Calculated properties

* La3NiRh2InSn2 (space group Amm2): r²SCAN lightness (L*) 77, CIELAB a* 1, CIELAB b* 3, chroma (C*_ab) 3
* MnP2O7 (space group P-1): r2SCAN+U ∂E_g/∂p 69.0 meV/GPa, computed derivative of the band gap with respect to ln V -5.10 eV, computed volume deformation potential of the minimum direct band gap -5.05 eV, d ln μ/d ln V of the magnetic moment μ 0.19, bulk modulus (K) 74.0 GPa
* aluminium nitride (AlN): r²SCAN bulk-to-shear modulus ratio 1.59, longitudinal acoustic velocity 10.9 km/s, transverse wave speed c_T 6.37 km/s, average sound velocity 7.06 km/s, Debye temperature 963 K, minimum lattice thermal conductivity κ_min 2.8 W/mK [experiment: longitudinal speed of sound 10500 m/s, or 10.5 km/s (ceramic), transverse speed of sound 6333 m/s (wurtzite), mean speed of sound 7.092 km/s (single crystal, average of measured single-crystal elastic constants), Debye temperature 1150 K (298 K)]
* Zr4Ti2Sn3C3 (space group C2/c): r²SCAN N(E_F) with SOC 0.39 per eV per atom
* Nd3MnGaS7 (space group P63): r2SCAN shifted to the HSE06 gap refractive index perpendicular to the c axis at 589 nm 2.64, RI at 589 nm (along c) 2.69
* Rb2PtBr2Cl4 (space group I4/mmm): r2SCAN+rVV10 shifted to the HSE06 gap refractive index perpendicular to the c axis at 589 nm 2.02, RI at 589 nm (along c) 2.20
* Cs3K2TlF6 (space group C2/m): r2SCAN shifted to the HSE06 gap + SOC refractive index in the long-wavelength limit 1.59, optical dielectric constant 2.52, refractive index at 589 nm 1.61, long-wavelength birefringence 0.006, double refraction for 589 nm light 0.007, Abbe coefficient 41
* ZrMnPt6 (space group P4/mmm): r²SCAN magnitude of the Mn spin magnetic moment with spin-orbit coupling 4.18 μ_B, net spin magnetic moment including spin–orbit interaction 4.99 μB per formula unit